Computed values

formula & symmetry & functional & remark & result & lab value \\
\hline
hexagonal CoWP$_2$ & P6$_3$/mmc, #194 & PBEsol & - & ξ$_0$ (clean limit) 573 nm; electron–phonon coupling constant times mean square phonon energy 334 meV²; clean-limit London penetration depth 53 nm; electron-phonon-coupling-weighted log-average phonon energy 21.0 meV & - \\
orthorhombic Pd$_3$Mg$_2$LiSb$_3$ & Imm2, #44 & r2SCAN, from the optical spectrum & - & plasma frequency ω$_p$ of the free electrons 6.22 eV & - \\
orthorhombic Tl$_2$PoO$_3$ & Pnma, #62 & HSE06 & - & computed smallest direct gap 2.47 eV; computed band gap with SOC 2.09 eV & - \\
tetragonal TiRb$_2$OCl$_4$ & P4mm, #99 & r2SCAN+rVV10 & - & lowest optical phonon frequency at Γ 70 1/cm; ω$_{max}$(Γ) with LO–TO splitting 855 1/cm; mean infrared-active phonon frequency 118 1/cm & - \\
NaMnBi & P4/nmm & r2SCAN & - & volume per atom 26.3 A^3/atom & - \\
full-Heusler Pd$_2$LiSi & - & r2SCAN & - & net magnetization 0.00 μB per atom & - \\
hexagonal Mo$_3$Zr$_3$P$_2$S & P-62m, #189 & PBE & - & volumetric mass density 7.60 g/cm3; E$_{hull}$ (compound itself excluded from the hull) 127 meV/atom; E$_{coh}$ 6.20 eV atom⁻¹; DOS at the Fermi level 0.12 per eV per atom & - \\
cubic Fe$_2$GdH$_6$ & F-43m, #216 & r2SCAN & - & largest atomic magnetic moment 6.90 μ_B; J$_s$ 0.64 T; energy change from FM to the most stable non-FM ordering -18 meV per magnetic atom & - \\
BaSr3As2 & P-3m1 & r2SCAN & - & energy width ΔE of the transparent range above the lowest plasmon resonance 0.24 eV; width of the photon-energy range with indefinite permittivity 0.47 eV; chroma 3; CIELAB lightness 59; a* (CIE 1976 L*a*b*) -1; CIE 1976 colour parameter b* 2 & - \\
monoclinic LuOAt & C2/m, #12 & r2SCAN+D4 & without LO-TO splitting & maximum zone-center phonon frequency (no LO-TO splitting) 535 1/cm & - \\
orthorhombic Ba$_3$Ra$_2$Ge$_3$ & Fmmm, #69 & r2SCAN & - & net magnetization 0.00 μB per atom & - \\
cubic BeNi$_2$Si & Fm-3m, #225 & r2SCAN & - & 300 K resistivity of 8-nm-wide square nanowires calculated with the r²SCAN functional 17.5 μΩ·cm & - \\
rhombohedral SnIn$_2$P$_2$ & R3m, #160 & r2SCAN & - & ΔH$_f$ -0.24 eV atom⁻¹ & - \\
Li3SbS3 & R3c & HSE06 & - & computed smallest direct gap 3.38 eV & - \\
monoclinic NaTe$_2$O$_6$ & C2/m, #12 & PBEsol, of the electrons alone, at long wavelengths & - & index of refraction (n) 2.778; linear birefringence 0.751 & - \\
rhombohedral ZnBa$_2$TeO$_6$ & R-3m, #166 & DD-r2SCANH with spin-orbit coupling & - & computed band gap 5.06 eV & band gap 3.52 eV (12-layer polytype, powder, UV-visible absorption) \\